Fe2Si (space group P-3m1), -1% biaxial strain in the (0001) plane by DFT (PBEsol) → average volume per atom 10.3 Å³ per atom
YCr2Si2 (space group I4/mmm), +2% biaxial strain in the (001) plane by PET-OMat-S (machine-learned potential) → average volume per atom 16.5 Å³ per atom
ScIrCoSi (space group F-43m) by r2SCAN meta-GGA → average volume per atom 13.8 Å³ per atom
ZnAl2SnN4 (space group I-42m) by PET-MAD-S 1.6 (machine-learned potential) → average volume per atom 11.8 Å³ per atom
RuNiCu5Al (space group Pmm2) by r2SCAN meta-GGA → average volume per atom 11.9 Å³ per atom
Cd2HgS2Te (space group Cm) by WC → average volume per atom 27.3 Å³ per atom
ZrNb2Pt (space group Ama2) by DFT (PBEsol) → average volume per atom 17.7 Å³ per atom
L12 TiCo3 (space group Pm-3m), -0.75% uniaxial strain along [111] by EAM (force field) → average volume per atom 12.6 Å³ per atom; vs experimental value: unstrained TiCo3 (Pm-3m): volume = 11.80 Å³/atom (diffraction)
chalcopyrite CuBS2 by HSE06 hybrid DFT → average volume per atom 14.1 Å³ per atom
CdO (cadmium monoxide) (space group P3m1) by DFT (PBEsol) → average volume per atom 16.3 Å³ per atom; vs experimental value: CdO (Fm-3m): volume = 12.94 Å³/atom (diffraction)
PtRh3Cu2Al10 (space group Amm2) by r2SCAN meta-GGA → average volume per atom 13.9 Å³ per atom
KLa2NbO6 (space group C2/m) by SevenNet-0 (machine-learned potential) → average volume per atom 16.2 Å³ per atom
AuVO3 (space group R-3) by DFT (PBEsol) → average volume per atom 11.8 Å³ per atom
Mg2ZrTaN4 (space group P2/m) by DFT (PBEsol) → average volume per atom 10.8 Å³ per atom
Ru5CoNi2 (space group I4/mmm), at 4 GPa by r2SCAN meta-GGA → average volume per atom 12.4 Å³ per atom
anti-K2NiF4-type Ca4As2O, +0.75% biaxial strain in the (100) plane by PET-MAD-S 1.6 (machine-learned potential) → average volume per atom 22.8 Å³ per atom
Zr2Co2Ag (space group Immm) by DFT (PBEsol) → average volume per atom 15.9 Å³ per atom
MgBeZn2Se4 (space group C2) by MACE-MPA-0 (machine-learned potential) → average volume per atom 22.8 Å³ per atom
CoNi3 (space group I4/mmm) by MACE-MPA-0 (machine-learned potential) → average volume per atom 11.0 Å³ per atom
PbCdSe2 (space group Amm2) by r2SCAN+rVV10 → average volume per atom 26.4 Å³ per atom
NbP2 (niobium diphosphide) (space group C2/m) by SG4 → average volume per atom 15.5 Å³ per atom
LaFeSi (space group P4/nmm), -3% biaxial strain in the (100) plane by r2SCAN+SOC → average volume per atom 19.2 Å³ per atom
Ca3PdCu (space group P21/m) by r2SCAN meta-GGA → average volume per atom 26.0 Å³ per atom
Y2MnS4 (space group Fd-3m), +1% uniaxial strain along [001] by DFT (PBEsol) → average volume per atom 23.4 Å³ per atom
In3GaTe2S2 (space group F222), at 1.5 GPa by WC (remark: doubtful: the k-mesh, or the interpolation on it, may be too coarse) → average volume per atom 25.9 Å³ per atom
Ag2CuPO4 (space group P1), -1.6% uniaxial strain along [001] by HSE06 hybrid DFT → average volume per atom 13.1 Å³ per atom
Cs3SbO4 (space group Imm2) by DFT (PBEsol) → average volume per atom 25.9 Å³ per atom
TiWRu3Co2Ni (space group I212121) by r2SCAN meta-GGA → average volume per atom 12.8 Å³ per atom
SrHg2InBi (space group C2/m), +2% biaxial strain in the (010) plane by DFT (PBEsol) → average volume per atom 28.7 Å³ per atom
Sn4Pb2STe5 (space group P3m1), +3% uniaxial strain along [11-20] by HSE06 hybrid DFT → average volume per atom 32.3 Å³ per atom
PbCd2SeTe2 (space group I4/mmm) by MACE-MPA-0 (machine-learned potential) → average volume per atom 29.3 Å³ per atom
ScHf2Ru9 (space group R-3m) by r2SCAN meta-GGA → average volume per atom 16.1 Å³ per atom